First-principles data

[r²SCAN] CaHg(SeO3)2 [P2_1/c]: magnetic moment = 0.00 Bohr magnetons per atom
[r²SCAN] Mg3PdP2 [I-42d]: magnetic moment = 0.00 Bohr magnetons per atom
[r2SCAN+rVV10] LaRhSi [P2_13]: magnetic moment = 0.00 Bohr magnetons per atom
[r2SCAN+D4] (NS2)(AsF6) (dithionitronium hexafluoroarsenate) [C2/m]: magnetic moment = 0.00 Bohr magnetons per atom
[r2SCAN+D4] AgS [P-3m1]: magnetic moment = 0.00 Bohr magnetons per atom
[r2SCAN+rVV10] CoSn(BO3)2 [R-3] (remark: the magnetic order is undecided): magnetic moment = 0.30 Bohr magnetons per atom; vs measured: saturation moment per atom 0.213 μB (powder, in a saturating field, 1.8 K, saturation magnetization in fields up to 14 T)
[PBE] K2TiO3 (potassium metatitanate) [Cmcm]: magnetic moment = 0.00 Bohr magnetons per atom
[r²SCAN] LuZrSn4 [I4_1md]: magnetic moment = 0.00 Bohr magnetons per atom
[r²SCAN] RbCd4S4Cl [P3m1]: magnetic moment = 0.00 Bohr magnetons per atom
[r²SCAN] MoBe [Pm-3m]: magnetic moment = 0.00 Bohr magnetons per atom
[r²SCAN] KH4Cl5 [I4_1/a]: magnetic moment = 0.00 Bohr magnetons per atom
[r2SCAN+U+rVV10] ZnMnCl4 [Cmcm]: magnetic moment = 0.00 Bohr magnetons per atom
[r2SCAN+U] CsMoBr3 [C2/c]: magnetic moment = 0.00 Bohr magnetons per atom
[r2SCAN+rVV10] KNa2Sb [Fm-3m]: magnetic moment = 0.00 Bohr magnetons per atom
[PBE] rhombohedral perovskite barium cerate: magnetic moment = 0.00 Bohr magnetons per atom
[r²SCAN] Mg2NiCu3 [R-3m]: magnetic moment = 0.00 Bohr magnetons per atom